Calculated properties

Ni2Mo3O8 (P63mc), -2% biaxial strain in the (0001) plane | HSE06 (remark: doubtful: a label or description may not fit the structure that was computed) | largest on-site spin moment: 1.722 Bohr magnetons [lab value: unstrained Ni2Mo3O8 (hexagonal, polar honeycomb M2Mo3O8 type, P63mc): ordered moment 1.1 μB (single crystal, for Ni, 2 K, single-crystal neutron diffraction)]